- KNaSi2O5 (P-1): r²SCAN+rVV10 volume 14 Å³ per atom [experiment: KNaSi2O5 (P21/c): volume = 14.52 Å³/atom (diffraction)]
- Sr₂AuO₂Cl (R-3m), (0001) surface, another termination: r²SCAN (remark: may be polar) surface energy 1.5 J/m²
- K₃Mo₂O₈ (C2/c): r²SCAN+U volume 18 Å³ per atom
- H6Si2C2O3 (P321): HSE06+D3 formation energy -1.2 eV per atom
- K3Gd(BO3)2 (Pnma), (010) surface: r²SCAN surface energy 0.6 J/m²
- Gd₄NiHf₂O₁₂ (P1): r²SCAN density 8.52 g/cm³, energy above competing phases 58 meV/atom, cohesive energy 6.84 eV/atom
- Tb₃Mg₂B₄ (P-3m1): r²SCAN+rVV10 bulk modulus 78 GPa
- PdSiTe2 (I-42d): r²SCAN shear modulus 22 GPa, Young's modulus 58 GPa
- Ge₃MoTe₃O₂F₁₆ (C2): DD-r²SCANH with spin-orbit coupling theoretical band gap 3.7 eV
- Mg3Zn3Te3Se2S (P3m1): HSE06 volume 27 Å³ per atom
- Na2InCr2S6 (C2/m): r²SCAN density 3.40 g/cm³, energy above competing phases 74 meV/atom, cohesive energy 3.69 eV/atom, states at Fermi level 0.48 per eV per atom
- Nb₂Ni₅Cu (P4/mmm), temperature: 1600: PET-MAD difference between the largest and the smallest expansion along the cell's axes, from 300 K to 1600 K, in dynamics under a universal potential 16.9 10⁻⁶/K
- SrAu₅ (P6/mmm): r²SCAN bulk modulus 104 GPa
- MoO3 (Cmcm): HSE06 theoretical band gap 3.0 eV [experiment: MoO3 (α, orthorhombic): band gap = 3.0 eV (bulk, approximate value)]
- Zr₅Ge₃Te (Cmcm), (100) surface: r²SCAN surface energy 1.4 J/m²
- Sr24MnNbW6N32 (P1), (010) surface, no spin: r²SCAN surface energy 0.9 J/m²